First-principles data

DFT-PBEsol run on LiFeCl4 (I-4, #82) finished: mean atomic volume = 26.3 Å^3/atom
hybrid DFT (HSE06) run on platinum dinitride (Pa-3, #205), Sb dopant on a Pt site, 1 in 16 finished: computed largest eigenvalue gap in the neighborhood of the Fermi level = 1.963 eV, computed electronic gap between occupied and empty levels = 0.000 eV
DD-r2SCANH run on ordered In0.5Al0.25Ga0.25S0.25Se0.75 (Pm, #6) finished: computed band gap E_g = 1.97 eV
hybrid DFT (HSE06) run on cadmium(II) telluride (Pnma, #62) finished: computed band gap E_g = 1.69 eV [expt.: CdTe (F-43m): band gap 1.46 eV (300 K, optical transmission cut-on)]
DFT (LDA) run on MgPd2Cu (Fm-3m, #225), (110)-oriented surface, 4.3 Å film finished: WF = 4.40 eV
r2SCAN+D3(BJ) run on Hg2SrZnO4 (P2/m, #10) (remark: doubtful) finished: directionally averaged hole effective mass (harmonic mean) = 1.197 mₑ
DFT-PBEsol run on AgCu2Ga2 (P4/mbm, #127), Zn dopant on a Cu site, 1 in 12 finished: substitution energy = 0.53 eV
DFT-PBEsol run on ordered TiFeRhGa0.5Al0.5 (P-4m2, #115), neutral Fe on the Ti site (site 1 of 2), 32-atom cell, from the pure elements finished: formation energy = 2.03 eV
DFT-PBEsol run on BeCd2Zn5Te8 (R3m, #160), neutral Zn-site vacancy (site 5 of 5), 48-atom cell, from the pure elements finished: formation energy = 2.17 eV
DFT (r2SCAN) run on Mg5LaY2 (I4/mmm, #139), neutral La on the Y site, 40-atom cell finished: average DOS within approximately ±0.4 eV of the Fermi level = 0.721 states/eV per atom
DFT (r2SCAN) run on ordered In0.25Ga0.5Al0.25P (Pmm2, #25), neutral P on the In site, 32-atom cell, from the pure elements finished: formation energy = 2.67 eV
AM05 run on AlAsO4 (Cmmm), Cl substituting for O (next to 2 Al and 1 As), 1 in 32 (remark: doubtful: it includes the strain energy of another functional's geometry) finished: substitution energy = 4.86 eV
PET-OMat-S (machine-learned potential) run on GaAl7As8 (Amm2), neutral Al vacancy (site 2 of 4), 64-atom cell, from the pure elements finished: formation energy = 3.74 eV
r2SCAN+rVV10 run on NbMn2S6 (C2/m) finished: average DOS within approximately ±0.2 eV of the Fermi level = 0.323 states/eV per atom, spin polarisation in the vicinity of the Fermi level = -62.82 %, maximum atom-resolved spin moment = 2.867 μ_B
hybrid DFT (HSE06) run on lanthanum orthoantimonate (C2/c, #15), Ba dopant on a La site, 1 in 8 finished: computed largest eigenvalue gap in the neighborhood of the Fermi level = 3.124 eV, computed electronic gap between occupied and empty levels = 0.600 eV, total spin magnetic moment of the cell = 1 μ_B, maximum atom-resolved spin moment = 0.388 μ_B
MS0 run on CaAuIn2 (Cmcm, #63) finished: average DOS within approximately ±0.4 eV of the Fermi level = 0.301 states/eV per atom